Calculated properties

formula	symmetry	system	method	remark	result	observed
Cu1 La2 Zn1	Amm2	-	SG4	-	volume 24.4 Å³/atom	-
Mg1 Pb1 S6 Sn4	P2/m	-	DFT-r2SCAN	-	elastic Debye temperature 279.5 K	-
Fe1 Li1 O6 Ti2	R3	-	DFT-PBEsol	not the ground state	elastic constant C33 247.5 GPa; elastic constant C44 57.68 GPa; largest spin moment on one atom 3.813 μB; Poisson's ratio (Hill average) 0.300; longitudinal speed of sound in a polycrystal 7.705 km/s; transverse speed of sound in a polycrystal 4.119 km/s	-
Sr3PbO4	Amm2	+3% biaxial strain in the (100) plane	DFT-r2SCAN	-	energy relative to the unstrained cell 14.64 meV/atom; mean in-plane stress, positive in tension 4.116 GPa	-
V2AsC	P63/mmc	-	DFT-HSE06	-	volume 11.5 Å³/atom	-
C3 Si5	I-42m	ε_[001] = -1.5%, uniaxial	MS-PBEl	-	volume 12.5 Å³/atom	-
NbPt2	Immm	-	DFT-PBEsol	-	density 17.20 g/cm³; mean distance to the nearest neighbour 2.785 Å; lattice constant a 2.791 Å; lattice constant b 3.951 Å; lattice constant c 8.457 Å; mean distance from the Pt site to its 12 nearest neighbours 2.803 Å	a = 2.801, b = 3.951, c = 8.459 Å (diffraction, on the paper's own axes)
PoAlGaS4	I-4	-	SCAN+rVV10	-	formation energy -0.76 eV/atom	-
Mn2OsSn	F-43m	on the lattice of Mn2FeSn	DFT-r2SCAN	-	calculated band gap 0.00 eV	-
RbY2InS4	P-6m2	-	PBEsol+SOC	-	hole mass (harmonic mean over directions) 0.834 m_e; shear modulus (Hill average) 26.92 GPa; Young's modulus (Hill average) 67.88 GPa; elastic constant C11 83.23 GPa; elastic constant C12 28.87 GPa	-
Hf1 N1 Ta2	P4/nmm	-	DFT-PBEsol	without LO-TO splitting	highest zone-center phonon frequency 580 cm-1	-
Mo1 Ta1 Ti1 W1	P4mm	-	r2SCAN+SOC	-	density of states within about 0.2 eV of the Fermi level 1.222 states/eV per atom; mean Fermi velocity 4.473 10⁵ m/s	-
Ag2 Al2 Ga1	P2/m	-	PET-OMat-S (machine-learned potential)	-	lowest optical phonon at the zone centre (negative if imaginary) -32.23 cm⁻¹	-
Se5 Ti4	I4/m	-	TM	-	calculated band gap 0.00 eV	-
Ga5P3Sb2	R3m	-	HISS	-	volume 23.1 Å³/atom	-
Al2 As1 In1 P2	Imm2	-	DFT-r2SCAN	-	bulk modulus 79 GPa	-
Ca4 Co2 N4 Ni1 Pt1	Fmmm	-	DFT-HSE06	-	density of states within about 0.4 eV of the Fermi level 0.295 states/eV per atom; shear modulus (Hill average) 60.31 GPa; Young's modulus (Hill average) 154.8 GPa; highest zone-centre vibration of the computed cell 907.4 cm⁻¹; energy of mixing from Ca2CoNiN2 and Ca2CoPtN2 in the Pmmm structure -10.30 meV/atom; Poisson's ratio (Hill average) 0.283	-
V3Mo3Al2C4	P-3m1	-	DFT-r2SCAN	-	density of states within about 0.4 eV of the Fermi level 0.659 states/eV per atom	-
Ir2Zn3	R-3m	-	HISS	-	density of states within about 0.2 eV of the Fermi level 0.578 states/eV per atom	-
Ag1 Ba1 S3 Y1	Cmcm	-	DFT-r2SCAN	-	transverse speed of sound in a polycrystal 2.429 km/s; elastic Debye temperature 277.7 K	-
Cd1 Cu2 Se2 Si1 Te2	C2	-	HISS+SOC	-	calculated band gap 1.70 eV	-
Br1 Cl2 Rb1	P63/mmc	-	PBEsol+D4	-	volume 42.5 Å³/atom	-
F1 Lu1 Se1	Cmcm	-	DFT-HSE06	-	calculated band gap 3.53 eV	-
WOI4	I4/m	-	rVV10	-	bulk modulus 31 GPa	-
C2 Nb2 V1	Immm	-	HSEsol+SOC	-	volume 11.7 Å³/atom	-
MnIr3	P4/mmm	-	DFT-r2SCAN	not the ground state	volume 13.9 Å³/atom	-
Ge5 Pb3	Pmm2	-	SevenNet-l3i5 (machine-learned potential)	-	lowest optical phonon at the zone centre (negative if imaginary) 23.10 cm⁻¹	-
As1 Ga2 In1 Sb2	Imm2	+4.5% strain along [001], no Poisson relaxation	N12	-	lowest optical phonon at the zone centre (negative if imaginary) 49.64 cm⁻¹	-
S2 Se4 Sn2 Zr1	P3m1	ε_[0001] = -1.2%, uniaxial	rVV10	-	volume 25.5 Å³/atom	-
Mg3S2Se	Immm	-	DFT-PBEsol	-	formation energy -1.40 eV/atom	-
S1 Se3 Sr6 Te2	C2/m	-	DFT-r2SCAN	-	mean distance from the Sr site to its 6 nearest neighbours 3.195 Å	-
Ag1 Al1 Ge1 O4	I-4	-	DFT-PBEsol	-	volume 14.2 Å³/atom	-